1. ordered Zr0.5Ti0.5O2 (space group No. 115): DFT-PBE (remark: doubtful) reciprocal of the direction-averaged inverse hole effective mass 1.193 m_e
2. CdHgSe2 (space group P3m1): hybrid DFT (HSE06) calculated energy band gap 0.3 eV
3. ordered Mg0.25Zn0.75O (space group No. 7): DFT-PBEsol energy relative to the ordered Cc structure -0.112 meV/atom
4. W2MoCrN4 (space group No. 164): DFT-PBEsol (remark: doubtful) heat of formation -0.6 eV per atom
5. HfTa3C4 (space group No. 221): RPBE heat of formation -0.7 eV per atom
6. ZrSnCl6 (space group P-31m): optB88-vdW calculated Eg^dir 2.461 eV
7. BiPb2NbO6 (space group No. 123): DFT-PBE calculated energy band gap 0.0 eV
8. red copper oxide (Cu2O) (space group No. 224), uniaxial strain ε = +3% along [110]: DFT-PBE frequency of the lowest Γ-point optical mode (negative values denote imaginary frequencies) 56.84 1/cm
9. ZrNbN2 (space group No. 164): DFT-PBEsol heat of formation -1.6 eV per atom
10. HfSnSi2O8 (space group No. 71): MACE-MPA-0 (machine-learned potential) Voigt–Reuss–Hill shear modulus 128.1 GPa, VRH-averaged elastic modulus E 323.1 GPa
11. divanadium pentoxide (V2O5) (space group No. 139), at 2.5 gigapascals: PET-OMat-S (machine-learned potential) volume per atom 16 Å³ per atom; vs measured: V2O5 (Pmmn) at ambient pressure: volume = 12.65 Å³/atom (diffraction)
12. lanthanum aluminum germanide (LaAlGe) (space group No. 109): DFT-PBEsol elastic constant C33 170.7 GPa, elastic constant C44 61.69 GPa, Poisson's ratio (Voigt–Reuss–Hill average) 0.227, longitudinal sound velocity vl (polycrystalline) 5.074 km s⁻¹, transverse sound velocity vt of the polycrystalline aggregate 3.016 km s⁻¹, elastic-constant Debye temperature TD 350.5 K; vs measured: Debye temperature = 436 K (LaPtSi-type tetragonal, calorimetric, heat capacity)
13. Sr3CrN3 (space group P63/m), +3% uniaxial strain along [0001]: DFT-PBE mean transverse strain ε_trans -1.084 %
14. fcc elemental iron (space group No. 225): DFT-PBEsol (remark: not the ground state; doubtful) longitudinal sound velocity vl (polycrystalline) 7.790 km s⁻¹, transverse sound velocity vt of the polycrystalline aggregate 4.537 km s⁻¹, elastic-constant Debye temperature TD 697.9 K; vs measured: Fe (Im-3m): longitudinal speed of sound = 5950 m/s (298 K, electrolytic iron); Fe (bcc, Im-3m): transverse speed of sound = 3.236 km/s (polycrystal); Fe (α (bcc), Im-3m): Debye temperature = 470 K (ferromagnetic)
15. Sc4GaAl3N8 (space group Pm): DFT-PBEsol minimum first-shell distance around Al 1.985 Å, largest Al–ligand distance in the first coordination shell 2.185 Å
16. TiVO4 (space group No. 65), under biaxial strain of +2% in the (001) plane: DFT-PBE volume per atom 11 Å³ per atom
17. GeSi2 (space group P-3m1): SevenNet-0 (machine-learned potential) frequency of the lowest Γ-point optical mode (negative values denote imaginary frequencies) 78.71 1/cm
18. Hf4Co7Ge6 (space group No. 229), under biaxial strain of +1.2% in the (110) plane: DFT-PBEsol calculated energy band gap 0.0 eV
19. HfPtSe3Te (space group No. 156), under biaxial strain of -1% in the (0001) plane: optB88-vdW (remark: doubtful: the gap is so narrow that the bands may be crossed or inverted) calculated Eg^dir 0.876 eV
20. ordered HfW0.5Mo1.5N3 (space group No. 156), under biaxial strain of -0.75% in the (0001) plane: optB88-vdW DOS within ~0.4 eV of EF 0.355 states/eV per atom
21. TaSiCSn (space group No. 25): DFT-PBE DOS within ~0.2 eV of EF 0.541 states/eV per atom, ⟨vF⟩ 3.711 10⁵ m/s
22. wurtzite gallium(III) antimonide (space group No. 186): PBE0 calculated energy band gap 1.0 eV; vs measured: GaSb (P63mc): band gap = 0.84 eV (nanostructure, monochromated valence EELS onset)
23. CSi4 (space group No. 5): DFT-PBEsol D_calc 2.684 g/cc, mean NN distance 2.044 Å, lattice parameter along the a axis 10.95 Å, lattice constant b 4.992 Å, length of lattice vector c 7.800 Å, lattice angle β of the conventional cell 133.8 degrees
24. arsenous iodide (AsI3) (space group No. 148), at 1.5 gigapascals: r²SCAN+D3(BJ) (remark: doubtful) average electron effective mass 0.46 m_e
25. 2H-WSe2 (space group P63/mmc): rev-vdW-DF2 lattice parameter along the a axis 3.303 Å, length of lattice vector c 13.09 Å, D_calc 9.178 g/cc, mean NN distance 2.546 Å, minimum first-shell distance around W 2.546 Å, largest W–ligand distance in the first coordination shell 2.546 Å; vs measured: a = 3.289, c = 12.988 Å, density = 9.2 g/cm³ (hexagonal, 298 K)
26. hexagonal Mg2Ni (space group P6222), at 10 GPa: DFT-PBE lattice parameter along the a axis 4.994 Å, length of lattice vector c 12.70 Å, D_calc 3.898 g/cc, mean NN distance 2.548 Å, minimum first-shell distance around Ni 2.497 Å, largest Ni–ligand distance in the first coordination shell 2.588 Å; vs measured: Mg2Ni (Mg2Ni type, P6222) at ambient pressure: a = 5.19, c = 13.21 Å, density = 3.46 g/cm³
27. Cu2ZnTiS4 (space group No. 82): DFT-PBE (remark: doubtful: it includes the strain energy of another functional's geometry) relative energy E_rel (reference: I-42m structure) -1.13 meV/atom
28. Sr2TiSnO6 (space group No. 25), fixed Ba2TiSnO6 cell: DFT-PBE calculated energy band gap 1.7 eV
29. carborundum (SiC) (space group No. 156), under biaxial strain of -1.5% in the (10-10) plane: DFT-PBE volume per atom 10 Å³ per atom; vs measured: unstrained SiC (R3m): volume = 10.36 Å³/atom (diffraction)
30. NiCuAl2 (space group No. 44): PW91 DOS within ~0.2 eV of EF 0.372 states/eV per atom, ⟨vF⟩ 6.850 10⁵ m/s
31. cadmium difluoride (CdF2) (space group No. 58): rev-vdW-DF2 (remark: doubtful) volume per atom 16 Å³ per atom; vs measured: CdF2 (Fm-3m): volume = 13.03 Å³/atom (diffraction)
32. Cr4S3OBr4, sheet, in-plane εxx = εyy = +0.5%: PBE+U calculated energy band gap 1.1 eV